When FeGe (P6/mmm) is measured, the ordered moment is 1.6 μB (single crystal, for Fe, 4.2 K, single-crystal neutron diffraction). According to LDA, kagome iron monogermanide has an electronic density of states near the Fermi level (within about 0.2 eV) of 0.837 states/eV per atom, a spin polarization around the Fermi energy of -54.77 % and a maximum spin magnetic moment on a single atom of 1.386 μ_B.
According to rev-vdW-DF2, an ultrathin sheet of HfSeTe (space group P3m1, #156) (2-layer) has an electronic DOS g(EF) of 0.247 states/eV per atom.
At the GGA-PBEsol level, Na4MgAu (space group I422) shows an electronic density of states near the Fermi level (within about 0.4 eV) of 0.385 states/eV per atom.
At the GGA-PBEsol level, face-centered cubic gold shows an electronic density of states near the Fermi level (within about 0.4 eV) of 0.303 states/eV per atom.
When undoped SiC (4H polytype, P63mc) is measured, the band gap is 3.26 eV. According to r2SCAN+rVV10, neutral interstitial fluorine in 4H-carborundum (32-atom simulation cell) has a calculated max. energy gap near EF of 2.475 eV and a calculated energy of the lowest unoccupied state relative to the highest occupied state of 0.000 eV.
Measurements on CaAl2Ge2 (P-3m1) find a volume of 21.68 Å³/atom (293 K, diffraction). According to PET-MAD-S 1.6 (machine-learned potential), CaAl2Ge2 (space group P-3m1, #164) has an average volume per atom of 21.6 Å³/atom.
According to GGA-PBE, Si3As4 (space group P-43m) has a ΔHf of -0.01 eV atom⁻¹.
According to GGA-PBE, TlAlPAs (space group P3m1, #156) has an average volume per atom of 26.0 Å³/atom.